When trigonal BaZr(AsO4)2 [No. 164] is calculated with r²SCAN, the cell volume per atom is 16.4 Å3/atom.
We ran r2SCAN+rVV10 on KCaBi [F-43m] and found that its cell volume per atom is 40.4 Å3/atom.
We ran LAK on orthorhombic potassium phosphide (K2P3) [No. 70] and found that its cell volume per atom is 28.6 Å3/atom.
As measured, Sr2FeWO6 (P21/c) has a volume of 12.57 Å³/atom (diffraction). When double perovskite Sr2FeWO6 is calculated with r²SCAN, the cell volume per atom is 12.4 Å3/atom.
We ran r²SCAN on monoclinic sodium palladium fluoride (NaPdF4) [No. 14] and found that its cell volume per atom is 13.6 Å3/atom.
We ran r²SCAN on Hf4H7 [P-43m] and found that its cell volume per atom is 9.4 Å3/atom.
When tetragonal lanthanum europium scandium oxide (LaEuScO4) [No. 107] is calculated with r²SCAN, the cell volume per atom is 14.5 Å3/atom.
We ran GGA-PBE on Rb3W2Cl9 [R3m] and found that its cell volume per atom is 29.1 Å3/atom.